DFT results

Q: What does optB88-vdW give for rock salt SrSe (remark: without LO-TO splitting)?
A: The highest-frequency Γ mode without LO–TO splitting is 136 cm⁻¹.
Experiment gives it a zone-centre TO phonon of 141 cm⁻¹.

Q: What does PBE0 give for rhombohedral CrBr₃ (remark: without LO-TO splitting)?
A: The highest-frequency Γ mode without LO–TO splitting is 313 cm⁻¹.
In experiments on it, the highest zone-centre phonon is 278 cm⁻¹ (rhombohedral BiI3 type, single crystal, Raman spectroscopy).

Task: estimate the optB86b-vdW result for Nb2CAs MAX phase in P63/mmc (remark: without LO-TO splitting).
Answer: highest-frequency Γ mode without LO–TO splitting 615 cm⁻¹

Q: What does r2SCAN0 give for Cr2O3 in R-3c (remark: without LO-TO splitting)?
A: The highest-frequency Γ mode without LO–TO splitting is 726 cm⁻¹.

Q: What does PBEsol, harmonic, on the crystal relaxed again in that give for orthorhombic Sb₂Se₃ in Pnma, orthorhombic (remark: without LO-TO splitting)?
A: The highest-frequency Γ mode without LO–TO splitting is 215 cm⁻¹.
Measurements on it find a highest zone-centre phonon of 213.3 cm⁻¹ (orthorhombic Pbnm, single crystal, Raman spectroscopy).

Q: What does B3LYP give for 1T-TiSe₂ (remark: it relaxed far from the starting structure; without LO-TO splitting)?
A: The highest-frequency Γ mode without LO–TO splitting is 303 cm⁻¹.

Task: estimate the PET-MAD, harmonic, on a structure that the potential relaxed and DFT didn't result for cubic BAs in F-43m (remark: without LO-TO splitting).
Answer: highest-frequency Γ mode without LO–TO splitting 676 cm⁻¹
Experiment gives it a highest zone-centre phonon of 698 cm⁻¹ (zinc blende, single crystal, 294 K, Raman spectroscopy).

Task: estimate the revPBE+D3 result for B3 AlSb (remark: without LO-TO splitting).
Answer: highest-frequency Γ mode without LO–TO splitting 324 cm⁻¹
Experimentally, it has a highest zone-centre phonon of 319 cm⁻¹ (infrared reststrahlen reflectivity).

Q: What does optB86b-vdW give for hcp Mg (remark: without LO-TO splitting)?
A: The highest-frequency Γ mode without LO–TO splitting is 246 cm⁻¹.
Experiment gives Mg (P63/mmc) a highest zone-centre phonon of 7.23 THz (hcp, 290 K, Γ3+ mode, from force-constant fit to measured phonon data).

Task: estimate the PBEsol result for zircon-type NdVO₄ (remark: without LO-TO splitting).
Answer: highest-frequency Γ mode without LO–TO splitting 884 cm⁻¹
Measurements on it find a highest zone-centre phonon of 871 cm⁻¹ (zircon, single crystal, 298 K, A1g, highest Raman-active mode).

Task: estimate the PBE+D3 result for KF in Fm-3m (remark: without LO-TO splitting).
Answer: highest-frequency Γ mode without LO–TO splitting 183 cm⁻¹
In experiments on it, the highest zone-centre phonon is 185.8 cm⁻¹.

Task: estimate the B3LYP result for chalcopyrite CdSiP₂ (remark: without LO-TO splitting).
Answer: highest-frequency Γ mode without LO–TO splitting 462 cm⁻¹

Q: What does PBE0 give for GdFeO3-type YTiO₃ (remark: without LO-TO splitting)?
A: The highest-frequency Γ mode without LO–TO splitting is 679 cm⁻¹.
Experimentally, it has a highest zone-centre phonon of 650 cm⁻¹ (single crystal, 80 K, polarized Raman scattering).

Task: estimate the PBE result for BiCu3S3 in P212121 (remark: without LO-TO splitting).
Answer: highest-frequency Γ mode without LO–TO splitting 327 cm⁻¹
Experimentally, BiCu3S3 (P212121) has a highest zone-centre phonon of 331 cm⁻¹ (film, Raman).

Q: What does HSE06 give for skutterudite CoSb₃ (remark: without LO-TO splitting)?
A: The highest-frequency Γ mode without LO–TO splitting is 283 cm⁻¹.
Experiment gives it a highest zone-centre phonon of 275 cm⁻¹ (infrared reflectivity).

Task: estimate the HSE06 result for chalcostibite CuSbS₂ (remark: without LO-TO splitting).
Answer: highest-frequency Γ mode without LO–TO splitting 349 cm⁻¹
In the lab, CuSbS2 (orthorhombic chalcostibite, Pnma) shows a highest zone-centre phonon of 332 cm⁻¹ (film, Raman spectroscopy).